Computed values

Calculations on the (0001) facet of rhombohedral Au (space group R-3m, #166) (14.3 Å film) with DFT-PBEsol yield an E_vac − EF of 5.3 eV. In experiments on Au (fcc, Fm-3m), the work function is 5 eV (UPS).
With DFT-HSE06, we obtain for a (10-10) film of CaHgSn (about 8 Å thick, with Ag for the outermost Hg) (remark: doubtful) an E_vac − EF of 4.4 eV.
With DFT-PBEsol, we obtain for the (100) facet of tetragonal Mg3Ru (space group I4/mmm, #139) (6.1 Å film) (remark: doubtful: the cell's symmetry or starting geometry may have kept it from a lower structure) an E_vac − EF of 3.8 eV.
With DFT (LDA), we obtain for the (101) surface of ScNi2Cu4 (space group I4/mmm) (7.4 Å film) an E_vac − EF of 5.0 eV.
Calculations on the (001) surface of Zr2O (space group P42/mnm) (4.9 Å film) with DFT-PBEsol yield an E_vac − EF of 3.4 eV.
With DFT (LDA), we obtain for the (101) surface of Sr4IrAu (space group P4/mmm) (4.2 Å film) an E_vac − EF of 1.4 eV.
With DFT-HSE06, we obtain for the (100) facet of orthorhombic Ba3Al2Sn2 (space group Immm, #71) (9.1 Å film) an E_vac − EF of 2.9 eV.
With rVV10, we obtain for a sheet of ZrPt2Se4Te2 (space group Cm) (1 layer) (remark: doubtful) an E_vac − EF of 4.9 eV.
With DFT-r2SCAN, we obtain for the (10-10) facet of hexagonal La3Pt2In3 (space group P-62m, #189) (13.5 Å film) an E_vac − EF of 2.8 eV.
With DFT-PBEsol, we obtain for a neutral S vacancy (next to 1 Ni) in a sheet of NiTa2S6 (27-atom cell) an E_vac − EF of 5.4 eV.
Calculations on the (001) surface of MgZnGa (space group C2/m) (14.8 Å film) with DFT-HSE06 yield an E_vac − EF of 3.7 eV.
Calculations on the (110) facet of cubic ScAgZn2 (space group Fm-3m, #225) (13.5 Å film) with DFT-HSE06 yield an E_vac − EF of 3.9 eV.
With BEEF-vdW, we obtain for the (100) facet of tetragonal MoPtNi2 (space group I-4m2, #119) (7.3 Å film) an E_vac − EF of 5.2 eV.
With DFT-r2SCAN, we obtain for a thin (100)-oriented layer of Ta4Ga2C (about 7 Å thick (on the ordered crystal's own axes), with Ti for the outermost Ta) an E_vac − EF of 4.3 eV.
With DFT-HSE06, we obtain for the (110) surface of Zr5Ru4Ni (space group P4/mmm) (9.1 Å film) an E_vac − EF of 4.2 eV.
Calculations on a thin (010)-oriented layer of TaW3 (about 9 Å thick ({110} on the underlying cubic axes)) with DFT-PBEsol yield an E_vac − EF of 4.8 eV.
Calculations on a thin (100)-oriented layer of Y2Au2Pb (about 8 Å thick, with Ag for the outermost Au) with DFT-PBEsol yield an E_vac − EF of 3.5 eV.
With DFT-HSE06, we obtain for a thin (010)-oriented layer of LuNi (about 8 Å thick, with La for the outermost Lu) an E_vac − EF of 3.0 eV.
With DFT-r2SCAN, we obtain for the (11-20) facet of trigonal ZnIr2Sn2 (space group P-3m1, #164) (8.7 Å film) an E_vac − EF of 4.7 eV.
With DFT-PBEsol, we obtain for a thin (001)-oriented layer of CoNi2 (about 12 Å thick ({111} on the underlying cubic axes), with Fe for the outermost Ni) an E_vac − EF of 5.3 eV.
Calculations on the (0001) facet of rhombohedral Ca4Pt2Pd (space group R-3m, #166) (7.9 Å film) with DFT-r2SCAN yield an E_vac − EF of 2.4 eV.
Calculations on the (001) surface of HfZr2C3 (space group I4/mmm) (13.9 Å film) with DFT (LDA) yield an E_vac − EF of 4.3 eV.
With r2SCAN+SOC, we obtain for the (11-20) surface of Nb4AlC2P (space group P-6m2) (7.9 Å film) an E_vac − EF of 3.7 eV.
With DFT-PBEsol, we obtain for the neutral Li vacancy (V_Li) in a sheet of LiSnBr3 (20-atom cell) (remark: doubtful) an E_vac − EF of 6.0 eV.